| Compound | Space group | Case | Method | Remark | Calculated lowest direct bandgap [eV] | measured |
|---|---|---|---|---|---|---|
| ScNbO4 | P-4m2 | on the lattice of YNbO4 | GW (G0W0@PBE) | - | 3.104 | ScNbO4 (P2/c): optical gap 4.8 eV (from a fit with excitons, not a Tauc plot, at room temperature, by diffuse reflectance, on a powder) |
| 2H-copper scandium oxide | P6$_3$/mmc | - | HSE03 | - | 3.597 | CuScO2 (3-layer polytype, R-3m): optical gap 3.88 eV (powder, UV-vis absorption spectra) |
| CsAuBr2Cl | Cm | -1% biaxial strain in the (100) plane | HSE06@PBE | doubtful: the step to a band edge, which was taken from another method's bands, may not hold here | 0.557 | - |
| ZrPtSi | F-43m | (001)-plane biaxial strain: -0.5% | GW (G0W0@LDA) | - | 2.482 | - |
| CaMgRb2F6 | Fm-3m | +1% uniaxial strain along [001], other dimensions held | PBEsol+D3 | - | 6.504 | - |
| periclase (magnesium monoxide) | - | (001)-plane biaxial strain: +1.6% | HSE06@PBE | - | 6.254 | unstrained MgO (Fm-3m): band gap 7.8 eV |
| MgZn3O4 | Pmm2 | +1.6% uniaxial strain along [100] | GW (G0W0@PBE) | - | 2.380 | Mg0.25Zn0.75O (alloy, wurtzite, P63mc): band gap 3.8 eV (film, 300 K, optical absorption) |
| β-MoSi2 | P6222 | - | DFT (PBEsol) | doubtful: the gap is so narrow that the bands may be crossed or inverted | 0.517 | - |
| LuF3 | Pm-3m | on the lattice of ScF3 | AM05 | - | 5.891 | - |
| barium indium tantalate | P4/mmm | - | HSE06@PBE | - | 3.876 | - |
| HfSSe | P2/m | - | HSE06 hybrid DFT | - | 1.464 | - |
| Pb$_2$BiTaO$_6$ | Pmm2 | at p = 1.5 GPa | DFT (PBEsol) | - | 1.557 | - |
| rh-diindium trioxide | - | (0001)-plane biaxial strain: -2% | HSE06@PBE | - | 2.505 | unstrained In2O3 (Ia-3): optical gap 3.7 eV (roughly, the onset of strong absorption, above a weak onset, at an unstated temperature) |
| Cd4SSeTe2 | Pm | at 1.5 GPa | DFT-LDA | - | 0.486 | - |
| silver indium molybdate | I-4 | at p = 10 GPa | HSE06@PBE | - | 2.390 | - |
| GaInN$_2$ | P3m1 | - | GW (G0W0@PBE) | - | 0.901 | In0.5Ga0.5N (alloy, wurtzite, P63mc): band gap 1.75 eV (film, 295 K, optical absorption) |